{"compound": "tetragonal Na2HF(110) slab", "space_group": "P4/mmm, no. 123", "system": "film thickness 9.4 Å", "method": "HSE06@PBE", "theoretical electronic band gap [eV]": 4.5}
{"compound": "cubic NaNbO3", "space_group": "Pm-3m, no. 221", "method": "DFT (LDA)", "theoretical electronic band gap [eV]": 1.6, "experimental value": "band gap 3.29 eV (cubic perovskite)"}
{"compound": "orthorhombic Ag2CuSn", "space_group": "Pmn2_1, no. 31", "method": "PW91", "theoretical electronic band gap [eV]": 0.0}
{"compound": "defect chalcopyrite CdIn2Se4", "space_group": "I-4, no. 82", "method": "HSE06@PBE", "theoretical electronic band gap [eV]": 1.7, "experimental value": "band gap 1.3 eV (β, indirect, absorption edge)"}
{"compound": "epsilon-InSe", "space_group": "P-6m2, no. 187", "system": "free-standing 2D crystal, 3L", "method": "PBE+D3(BJ)", "theoretical electronic band gap [eV]": 0.8, "experimental value": "InSe (P-6m2): optical gap 1.9 eV (film, 2 layers, 300 K, photoluminescence)"}
{"compound": "GeSiO4", "space_group": "P21", "system": "(001) surface, 14.3 Å film", "method": "PBE0@PBE", "theoretical electronic band gap [eV]": 5.3}
{"compound": "orthorhombic ordered Mg0.25Zn0.75S", "space_group": "Pmn2_1, no. 31", "method": "HSE06@PBE", "theoretical electronic band gap [eV]": 3.7, "experimental value": "Mg0.25Zn0.75S (alloy, P63mc): band gap 3.95 eV (film, 300 K, optical transmission)"}
{"compound": "monoclinic ordered Zr0.5Ti0.5NCl", "space_group": "P2/m, no. 10", "system": "free-standing 2D crystal, 2L", "method": "DFT-r2SCAN", "theoretical electronic band gap [eV]": 1.4}
{"compound": "rhombohedral MgPbSeTe(11-20) slab", "space_group": "R3m, no. 160", "system": "film thickness 6.4 Å", "method": "DFT (LDA)", "theoretical electronic band gap [eV]": 0.7}
{"compound": "monoclinic ordered Ti0.5Zr0.5Si2", "space_group": "Pm, no. 6", "method": "DFT-PBEsol", "theoretical electronic band gap [eV]": 0.0}
{"compound": "cubic LaOF(110) slab", "space_group": "F-43m, no. 216", "system": "film thickness 8.2 Å", "method": "HSE06@PBE", "theoretical electronic band gap [eV]": 5.3}
{"compound": "CdZnO2", "space_group": "Cmmm", "method": "PBE+D3(BJ)", "remark": "doubtful: the gap is so narrow that the bands may be crossed or inverted", "theoretical electronic band gap [eV]": 0.1}
{"compound": "YAlO3 perovskite(100) slab", "system": "film thickness 8.0 Å", "method": "HSE06@PBE", "theoretical electronic band gap [eV]": 5.2}
{"compound": "orthorhombic Ru3Ni(110) slab", "space_group": "Cmc2_1, no. 36", "system": "film thickness 9.0 Å", "method": "DFT (LDA)", "theoretical electronic band gap [eV]": 0.0}
{"compound": "monoclinic ordered In0.8Ga0.2P0.8As0.2(010) slab", "space_group": "Cm, no. 8", "system": "film thickness 6.2 Å", "method": "HSE06@PBE", "theoretical electronic band gap [eV]": 1.1}
{"compound": "orthorhombic ordered Na0.5Li0.5CrF4", "space_group": "Immm, no. 71", "method": "HSEsol", "theoretical electronic band gap [eV]": 4.9}
{"compound": "PdSi", "system": "(100)-oriented film, thickness ≈ 11 Å, Al substituted for the outermost Si", "method": "DFT-r2SCAN", "theoretical electronic band gap [eV]": 0.0}
{"compound": "InS", "space_group": "C2/m", "method": "HSE06@PBE", "theoretical electronic band gap [eV]": 1.4, "experimental value": "InS (Pnnm): band gap 1.9 eV (single crystal, 300 K, optical measurements)"}
{"compound": "orthorhombic Ga5NP3As(100) slab", "space_group": "Imm2, no. 44", "system": "film thickness 7.5 Å", "method": "r²SCAN0", "theoretical electronic band gap [eV]": 2.1}
{"compound": "tetragonal SnPbO2", "space_group": "P4/nmm, no. 129", "system": "free-standing 2D crystal, 3L", "method": "rev-vdW-DF2", "theoretical electronic band gap [eV]": 1.1}
{"compound": "ZrSn2SeS5", "system": "free-standing 2D crystal", "method": "rSCAN", "theoretical electronic band gap [eV]": 1.1}
{"compound": "monoclinic Sb2SeTe2", "space_group": "Pm, no. 6", "system": "free-standing 2D crystal, 3L", "method": "HSE06@PBE", "theoretical electronic band gap [eV]": 0.4, "experimental value": "bulk Sb2SeTe2 (R-3m): band gap 0.34 eV (296 K, optical transmission)"}
{"compound": "θ-Al2O3(100) slab", "space_group": "C2/m, no. 12", "system": "film thickness 11.5 Å", "method": "DFT-PBEsol", "theoretical electronic band gap [eV]": 4.3, "experimental value": "bulk Al2O3 (θ, C2/m): band gap 7.4 eV"}
{"compound": "tetragonal AlBP2", "space_group": "P-4m2, no. 115", "method": "DFT (LDA)", "theoretical electronic band gap [eV]": 0.6}